Calculated properties

| formula | symmetry | system | measured | functional | remark | result |
|---|---|---|---|---|---|---|
| Fe$_{2}$ZnS$_{4}$ | #227 | - | - | PBEsol | - | maximum atom-resolved spin moment 0.941 Bohr magnetons |
| SnSi$_{5}$C$_{6}$ | #5 | under 15 GPa | - | r2SCAN | - | harmonic mean of the directional hole effective masses 0.543 m0 |
| 2H-copper(I) gallium oxide | #194 | +2% isotropic strain within the (0001) plane | - | PET-MAD-S 1.6 (machine-learned potential) | - | E(ε) − E(0) 7.802 meV atom⁻¹; avg. in-plane stress (+ = tension) 5.517 GPa |
| HfWS$_{4}$ | #187 | -1.6% isotropic strain within the (0001) plane | - | rev-vdW-DF2 | - | E(ε) − E(0) 8.039 meV atom⁻¹; avg. in-plane stress (+ = tension) -4.044 GPa |
| manganese molybdenum boride (MnMoB2) | I-4m2 | - | - | MACE-MPA-0 (machine-learned potential) | - | lowest ω$_{opt}$(Γ) (< 0 if imaginary) 150.8 cm-1 |
| δ-WN | P-6m2 | +1% biaxial strain in the (0001) plane | unstrained WN (P-6m2): volume = 10.23 Å³/atom (diffraction) | WC | - | atomic volume 10.3 Å^3/atom |
| ReTiSe$_{4}$ | #187 | under 2 GPa | - | PBE+D3(BJ) | - | near-Fermi-level density of states (DOS, window half-width ≈ 0.2 eV) 0.715 states/eV per atom; DOS spin polarization near E$_{F}$ 22.71 %; maximum atom-resolved spin moment 0.247 Bohr magnetons |
| TaLi$_{2}$SbO$_{6}$ | #148 | - | - | SevenNet-0 (machine-learned potential) | without LO-TO splitting | highest phonon wavenumber at q = 0 (without LO–TO splitting) 814 cm-1 |
| tetrataenite (FeNi) | - | - | volume = 11.49 Å³/atom (diffraction) | EAM (force field) | - | atomic volume 11.3 Å^3/atom |
| NiCo | #166 | - | - | revTPSS | doubtful: it includes the strain energy of another functional's geometry | E$_{form}$ 0.01 eV/atom |
| GaInCu$_{2}$O$_{4}$ | #12 | - | - | LAK | doubtful | harmonic mean of the directional hole effective masses 2.968 m0 |
| ZnCoO$_{2}$ | #8 | - | - | BLYP | - | atomic volume 12.6 Å^3/atom |
| zincblende aluminium arsenide | - | +0.5% isotropic strain within the (001) plane | unstrained AlAs (zincblende, F-43m): electron mass = 0.35 m_e (X minimum) | PBEsol | doubtful: the result may have an error that comes from the set-up or the analysis | CBM effective mass 0.32 m0 |
| NbSSe | R3m | - | - | r²SCAN+D3(BJ) | doubtful | near-Fermi-level density of states (DOS, window half-width ≈ 0.2 eV) 0.910 states/eV per atom |
| Fe3PdN | Pm-3m | - | - | PET-OMat-S (machine-learned potential) | - | longitudinal acoustic velocity (polycrystalline average) 5.160 km/s; polycrystalline shear wave velocity 2.182 km/s; elastic-constant Debye temperature T$_{D}$ 324.3 K |
| Ca$_{3}$S$_{2}$Se | #187 | - | - | PET-MAD-S 1.6 (machine-learned potential) | - | atomic volume 24.3 Å^3/atom |
| hafnium zirconate | #166 | - | - | vdW-DF-cx | - | computed minimum vertical band gap 3.684 eV |
| monoclinic aluminum orthoniobate | - | - | - | SevenNet-l3i5 (machine-learned potential) | without LO-TO splitting | highest phonon wavenumber at q = 0 (without LO–TO splitting) 916 cm-1 |
| 2H delafossite silver cobaltite | - | - | - | PBEsol | - | unit-cell parameter a 2.843 Å; unit-cell parameter c 12.24 Å; ρ 7.706 g/cm^3; average nearest-neighbor distance 1.949 Å; d$_{min}$(Co–first shell) 1.894 Å; largest Co–ligand distance in the first coordination shell 1.894 Å |
| Cu$_{3}$AgRh$_{2}$ | #6 | - | - | revPBE | doubtful: it includes the strain energy of another functional's geometry | E$_{form}$ 0.13 eV/atom |
| AlCoNiTi | #99 | - | - | MACE-MPA-0 (machine-learned potential) | - | polycrystalline shear modulus in the Voigt-Reuss-Hill approximation 63.83 GPa; modulus of elasticity (Hill average) 169.7 GPa; elastic stiffness coefficient c$_{11}$ 204.6 GPa; elastic stiffness coefficient c$_{12}$ 156.5 GPa; elastic stiffness coefficient c$_{13}$ 130.2 GPa; elastic stiffness coefficient c$_{33}$ 253.6 GPa |
| PbSi11 | P3m1 | on the lattice of GeSi11 | - | PBEsol | - | average nearest-neighbor distance 2.328 Å; mean distance between the lead site and the 4 closest atoms 2.542 Å |
| Sc$_{4}$CdMgO$_{8}$ | #216 | - | - | PBEsol | - | lowest ω$_{opt}$(Γ) (< 0 if imaginary) 124.0 cm-1; average high-frequency dielectric constant 4.316; mean long-wavelength refractive index 2.078; double refraction (n$_{e}$ − n$_{o}$) 0.000 |
| SnZnAg$_{2}$La$_{2}$ | #7 | - | - | PET-OMat-S (machine-learned potential) | - | E$_{form}$ -0.44 eV/atom |
| ordered Ba0.5Ca0.5ZrO3 | P4/mmm | - | - | LAK | doubtful | harmonic mean of the directional hole effective masses 1.328 m0 |
| SnCs$_{2}$Br$_{4}$Cl$_{2}$ | #139 | cell parameters taken from Rb$_{2}$SnBr$_{4}$Cl$_{2}$ | - | PBEsol | - | lowest ω$_{opt}$(Γ) (< 0 if imaginary) 28.71 cm-1; average high-frequency dielectric constant 3.594; mean long-wavelength refractive index 1.896 |
| Al$_{5}$Mo | #182 | +2% [0001] uniaxial strain | unstrained Al5Mo (P6322): a = 4.912, c = 8.86 Å (diffraction); unstrained Al5Mo (phase not stated): density = 3.981 g/cm³ (X-ray) | r2SCAN | - | unit-cell parameter a 4.852 Å; unit-cell parameter c 9.002 Å; ρ 4.177 g/cm^3; average nearest-neighbor distance 2.769 Å; d$_{min}$(Mo–first shell) 2.766 Å; largest Mo–ligand distance in the first coordination shell 2.801 Å |
| monoclinic dilithium sulfate | - | -2.25% [010] uniaxial strain | - | HSE03 | - | computed minimum vertical band gap 7.948 eV |
| AlGaAsSb | #8 | - | - | HSE06@PBE | - | computed electronic band gap 0.91 eV |
| Co$_{8}$SiGe$_{3}$ | #187 | - | - | PBEsol | doubtful: the average over energy may be far from the value at the Fermi level itself, and can even change the other way | near-Fermi-level density of states (DOS, window half-width ≈ 0.4 eV) 1.196 states/eV per atom |
| Cd$_{3}$Zn$_{2}$Mg$_{3}$Se$_{8}$ | #6 | cell parameters taken from Mg$_{3}$Zn$_{2}$Cd$_{3}$S$_{8}$ | - | r2SCAN | - | CBM effective mass 0.14 m0 |
| Sr2TiTaO6 | P4/mmm | - | - | PBEsol | doubtful: it includes the strain energy of another functional's geometry | E$_{form}$ -3.31 eV/atom |